DFT results

## orthorhombic Ba2Sr2MoRuO8 (space group Amm2), +2% biaxial strain in (001), no Poisson relaxation
DFT-PBE results
remark: doubtful: the gap is so narrow that the bands may be inverted
electron effective mass m*: 0.71 m_e

## MgZnHfSnO6 (space group R3), -1.2% uniaxial strain along [0001]
HSE06@PBE results
calculated E$_{gap}$: 5.0 eV

## TaNbSe$_8$ (space group P422, no. 89)
PET-MAD-S 1.6 (machine-learned potential) results
ΔE$_f$: -0.6 eV atom⁻¹

## ZrWN2 (space group R-3m), at 10 GPa
rSCAN results
calculated E$_{gap}$: 0.0 eV

## chalcopyrite CuGaSe$_2$, biaxially strained by +1.6% in the (001) plane
DFT (LDA) results
remark: without LO-TO splitting
ω$_{max}$(Γ): 246 1/cm
experiment: unstrained CuGaSe2 (I-42d): highest zone-centre phonon = 257 cm⁻¹ (polarised infrared reflectivity)

## GeSi3 (space group P2/m), +1.6% biaxial strain in the (001) plane
DFT-PBEsol results
lowest ω$_{opt}$(Γ) (< 0 if imaginary): 73.62 1/cm

## Rb$_3$NbSe$_4$ (space group I$\bar{4}$2m, no. 121)
DFT-PBEsol results
ΔE$_f$: -1.0 eV atom⁻¹

## ZrTi$_2$Si$_2$Ge (space group Cmmm, no. 65), at 15 GPa
DFT-r2SCAN results
calculated E$_{gap}$: 0.0 eV